At the DFT (r2SCAN) level, the (20-21) surface plane of wurtzite lithium chloride shows a γ$_{surf}$ of 0.3 J m-2.
At the r2SCAN+U level, LiCr(TeO3)2 (P3) shows a volumetric mass density of 5.02 g cm⁻³ and a decomposition energy ΔE$_d$ (compound minus competing phases) of 17 meV per atom.
According to r2SCAN+rVV10, Sr3Hf2S7 (Pnma) (no spin) has a volume per atom of 25 Å3/atom.
At the HSE06, intrinsic part, bands filled at 300 K level, TiTa13C7 (P3) shows a spin Hall conductivity (HSE06) of -1374 ħ/e S/cm.
According to r2SCAN+U, Ca$_3$Fe$_7$Si$_6$O$_{24}$ (C2) has a bulk modulus B of 155 GPa.
According to HSEsol, of the electrons alone, at long wavelengths, RuSi (F-43m) has a birefringence Δn of 0.000 and a refractive index of 6.356.
At the DFT (r2SCAN) level, calcium monocarbide (C2/c) shows a decomposition energy ΔE$_d$ (compound minus competing phases) of 39 meV per atom and a density of states at the Fermi level of 0.21 per eV per atom.
According to DFT (r2SCAN), AlC$_2$P (Pmc2$_1$) has a volume per atom of 11 Å3/atom.
At the DFT (r2SCAN) level, pyrochlore yttrium pyrogermanate (Fd-3m) (temperature: 300) shows a r2SCAN Boltzmann-transport lattice thermal conductivity κ$_l$ along the best-conducting direction at 300 K of 7.67 W m⁻¹ K⁻¹, an isotropic average of the lattice thermal conductivity tensor at 300 K without isotopic disorder (phonon Boltzmann equation, r2SCAN meta-GGA) of 7.70 W m⁻¹ K⁻¹, a fractional four-phonon contribution to the inverse lifetime of heat-carrying phonons at 300 K from Boltzmann transport theory at the r2SCAN level of 6.8 %, a phonon mean free path at 50% cumulative lattice thermal conductivity at 300 K (BTE, r2SCAN) of 46.5 nm, a lattice thermal conductivity along the a axis at 300 K from the Boltzmann transport equation with r2SCAN of 7.67 W m⁻¹ K⁻¹ and a lattice thermal conductivity along the b axis at 300 K (BTE, r2SCAN) of 7.67 W m⁻¹ K⁻¹.
According to DFT (r2SCAN), TbInF$_4$ (Cm) (remark: 4f moments left out) has a net spin moment of 0.0 μB/atom.
According to hybrid DFT (HSE06), AuIn$_3$Te$_5$ (R3) has a computed energy gap of 1.2 eV.
At the r2SCAN+rVV10 level, baddeleyite-type TiO2 (P21/c) shows a volume per atom of 10 Å3/atom. In the lab, TiO2 (P21/c) shows a volume of 8.68 Å³/atom (diffraction).